Calculated properties

We ran HSE06 on YWN3 [R3c, no. 161] (at 10 GPa) and found that its calculated VBM–CBM gap is 2.47 eV.

When CsPbBr3 [R-3c, no. 167] (+1.5% biaxial strain in the (0001) plane) is calculated with evGW0@r2SCAN, the calculated VBM–CBM gap is 3.35 eV.

When KGeO6I [P312, no. 149] is calculated with PBEsol0, the calculated VBM–CBM gap is 5.70 eV.

We ran sX-LDA on Ga3VO7 [R3m] (+2% biaxial strain in the (11-20) plane, other dimensions held) and found that its calculated VBM–CBM gap is 4.93 eV.

We ran HSE06 on BaSiN2 [I-42d, no. 122] (+0.8% biaxial strain in the (110) plane) and found that its calculated VBM–CBM gap is 3.28 eV. When unstrained BaSiN2 (Cmce) is measured, the band gap is 4.1 eV (powder, diffuse reflectance).

When BeCd4SSe4 [Imm2, no. 44] is calculated with HSE06, the calculated VBM–CBM gap is 1.77 eV.

We ran HSE06 on Ru2RhAl3 [P4/mmm, no. 123] and found that its calculated VBM–CBM gap is 0.00 eV.

We ran PBEsol+SOC on MgNbI4 [R-3m, no. 166] (on the lattice of MgVI4) and found that its calculated VBM–CBM gap is 0.00 eV.

We ran DD-RSH-CAM on ScAlN2 [P-4m2, no. 115] and found that its calculated VBM–CBM gap is 3.87 eV.

When Ge5SSe3Te [R3m, no. 160] is calculated with GGA-PBEsol, the calculated VBM–CBM gap is 0.32 eV.

We ran TASK on LaOBr [P4/nmm, no. 129] (at 1.5 GPa) and found that its calculated VBM–CBM gap is 5.15 eV. In experiments on LaOBr (P4/nmm) at ambient pressure, the optical gap is 5.35 eV (powder, diffuse reflectance edge).

When KN3 [R-3m, no. 166] is calculated with GGA-PBEsol, the calculated VBM–CBM gap is 4.31 eV.

We ran r2SCAN0 on GdTaO4 [P2/c, no. 13] (-1% biaxial strain in the (001) plane) and found that its calculated VBM–CBM gap is 6.85 eV.

When CaZnF4 [I41/a] is calculated with DSH, the calculated VBM–CBM gap is 11.48 eV.

When Sr3SbBr3 [Pm-3m, no. 221] is calculated with GGA-PBEsol, the calculated VBM–CBM gap is 1.38 eV.

When pseudocubic Si3P4 [P-43m, no. 215] (-0.75% biaxial strain in the (110) plane) is calculated with vdW-DF, the calculated VBM–CBM gap is 0.59 eV.

We ran HISS on CsYIn2Br6 [R3, no. 146] (on the lattice of CsLaIn2Br6) and found that its calculated VBM–CBM gap is 4.36 eV.

We ran GLLB-SC on zinc-blende ZnTe (+1.5% uniaxial strain along [111]) and found that its calculated VBM–CBM gap is 1.84 eV. Experiment gives unstrained ZnTe (F-43m) a band gap of 2.26 eV.

We ran HISS on Pd4Ag3Au [R-3m, no. 166] and found that its calculated VBM–CBM gap is 0.00 eV.

When In3YSb2Te6 [Cm, no. 8] is calculated with GGA-PBEsol, the calculated VBM–CBM gap is 0.32 eV.

We ran HSE06 on W4Si3Ge5 [Imm2, no. 44] (at 10 GPa) and found that its calculated VBM–CBM gap is 0.00 eV.

We ran SOGGA on YNbO4 [I41/amd, no. 141] (on the lattice of YVO4) and found that its calculated VBM–CBM gap is 4.20 eV. In experiments on unstrained YNbO4 (C2/c), the band gap is 4.4 eV (transmittance).

When MgCa2F6 [P-31m] (+3% uniaxial strain along [0001]) is calculated with N12-SX, the calculated VBM–CBM gap is 9.34 eV.

We ran HSE06 on Nowotny–Juza LiZnP (-1% biaxial strain in the (111) plane) and found that its calculated VBM–CBM gap is 1.89 eV. In the lab, unstrained LiZnP (F-43m) shows a band gap of 2.04 eV (direct).